With r2SCAN+rVV10, we obtain for Ru$_{3}$RhCo$_{2}$Al$_{6}$ (No. 65) (+1.6% biaxial strain in the (001) plane) a mean density of states in a window of roughly ±0.4 eV centred on E$_{F}$ of 0.538 states/eV per atom.

Calculations on Y2Te2S (R-3m) with LDA (remark: without LO-TO splitting) yield a maximum zone-center phonon frequency (no LO-TO splitting) of 241 1/cm.

Calculations on In$_{4}$GaAlP$_{6}$ (No. 8) with PBE yield a conduction-band effective mass of 0.07 m₀.

Calculations on Al$_{5}$InN$_{6}$ (No. 157) with PBEsol yield a volume per atom of 11 Å³ per atom.

With PBE, we obtain for ordered GeS$_{0.25}$Se$_{0.75}$ (No. 6) a computed direct gap E$_{g}$,dir of 0.987 eV.

With SCAN, we obtain for wurtzite AlSb (P63mc) a computed direct gap E$_{g}$,dir of 1.268 eV. Experimentally, AlSb (phase not stated) has a smallest direct gap of 2.2 eV (77 K).

With revTPSS, we obtain for ordered W$_{0.5}$Mo$_{0.5}$Se$_{3}$ (No. 123) (remark: doubtful) a mean density of states in a window of roughly ±0.2 eV centred on E$_{F}$ of 0.712 states/eV per atom.

With PW91, we obtain for MnFeCo6 (Fm-3m) (on the lattice of MnFePd6) a magnetic moment of 2.1 μB/atom.

With r2SCAN, we obtain for B19 MoIr (No. 51) (-2% uniaxial strain along [010]) a mean density of states in a window of roughly ±0.2 eV centred on E$_{F}$ of 0.665 states/eV per atom, a mean Fermi velocity ⟨v$_{F}$⟩ of 5.896 10⁵ m/s, a strain energy per atom of 11.54 meV atom⁻¹ and a uniaxial normal stress (compression negative) of -12.94 GPa.

Calculations on ordered Mg$_{0.5}$Zn$_{0.5}$O (No. 156) (P3m1 order with 50% unlike pairs) with LDA yield an E$_{rel}$ (reference: P3m1 ordering, 38% unlike pairs) of -2.845 meV atom⁻¹.

Calculations on CoNiCu (C2) (-4.5% biaxial strain in the (010) plane) with PBEsol (remark: doubtful) yield a strain energy per atom of 54.68 meV atom⁻¹.

With RPBE, we obtain for La$_{2}$FeAlO$_{6}$ (No. 123) (at 1.5 GPa) (remark: doubtful) a magnetic moment of 0.3 μB/atom.

Calculations on NiSe (R3m) with r2SCAN yield a volume per atom of 16 Å³ per atom. As measured, NiSe (P63/mmc) has a volume of 15.51 Å³/atom (diffraction).

Calculations on Nb8Ni2SiSb (P422) with PET-OMat-S (machine-learned potential) yield a volume per atom of 17 Å³ per atom.

Calculations on Al3As2Sb (I-4m2) (on the lattice of Ga3As2Sb) with HSEsol yield a computed direct gap E$_{g}$,dir of 1.764 eV.

Calculations on GaBAs$_{2}$ (No. 156) with PBEsol yield a compression modulus of 92 GPa.

Calculations on YScGaN3 (P3m1) (-1.2% biaxial strain in the (0001) plane) with SevenNet-l3i5 (machine-learned potential) yield a strain energy per atom of 4.174 meV atom⁻¹ and an average in-plane normal stress (+ tensile, − compressive) of -4.679 GPa.

Calculations on Sr2PbTiO6 (P4/mmm) with TPSS yield a direction-averaged hole mass m$_{h}$ (harmonic mean) of 0.550 m₀.

Calculations on MnFePdNi5 (Amm2) with MACE-MPA-0 (machine-learned potential) yield a compression modulus of 190 GPa.

With r2SCAN+rVV10, we obtain for Sr2HfNbO6 (P4/mmm) a computed bandgap energy of 0.0 eV.

Calculations on the magnesium cadmium tungsten oxide Mg₂CdWO₆ (Imm2) with PBEsol (remark: doubtful) yield a direction-averaged hole mass m$_{h}$ (harmonic mean) of 1.179 m₀.

With PBE, we obtain for V4ZnC3 (P63/mmc) a ρ of 5.989 g/cm3, a mean distance to the closest neighbouring atom of 2.124 Å, an a of 2.929 Å, a lattice constant c of 22.77 Å and a mean bond length between the Zn site and its 12 nearest neighbours of 2.842 Å.

Calculations on TiSn$_{2}$S$_{3}$Se$_{3}$ (No. 8) with HSE06 yield a computed bandgap energy of 0.7 eV.

Calculations on CdO (Fm-3m) with PET-OMat-S (machine-learned potential) yield a maximum zone-centre phonon frequency ω$_{max}$ of the modelled cell of 410.2 1/cm.

With GW (G₀W₀@PBE), we obtain for cinnabar mercury telluride a computed direct gap E$_{g}$,dir of 1.156 eV. When HgTe (F-43m) is measured, the band gap is 0.0 eV (300 K).

Calculations on Fe$_{2}$Co$_{3}$Pt$_{3}$ (No. 47) with MACE-MPA-0 (machine-learned potential) yield a G$_{VRH}$ of 96.35 GPa and a Hill Young's modulus E$_{H}$ of 250.7 GPa.

With LDA, we obtain for ordered W$_{0.5}$Mo$_{0.5}$S$_{2}$ (No. 187) a computed direct gap E$_{g}$,dir of 1.537 eV. Experimentally, W0.5Mo0.5S2 (alloy, 2H, P63/mmc) has a smallest direct gap of 1.94 eV (80 K, reflectance spectroscopy).

With r2SCAN+rVV10, we obtain for Cd$_{2}$HgZnS$_{4}$ (No. 156) a computed bandgap energy of 1.0 eV.

With HSE06@PBE, we obtain for NaLiNb$_{2}$O$_{6}$ (No. 146) a computed bandgap energy of 5.1 eV.

Calculations on bismuth tungstate (No. 64) (+2% uniaxial strain along [001], other dimensions held) with PBE (remark: doubtful) yield a direction-averaged hole mass m$_{h}$ (harmonic mean) of 1.914 m₀.

Calculations on Ti$_{2}$SSe$_{2}$Te (No. 156) (-3% biaxial strain in the (0001) plane) with rev-vdW-DF2 yield an ε$_{zz}$ (z normal to the (0001) plane) of 1.401 %.

Calculations on ordered In$_{1.5}$Al$_{0.5}$O$_{3}$ (No. 146) (+1.6% biaxial strain in the (0001) plane) with HSE06@PBE yield a computed direct gap E$_{g}$,dir of 2.981 eV.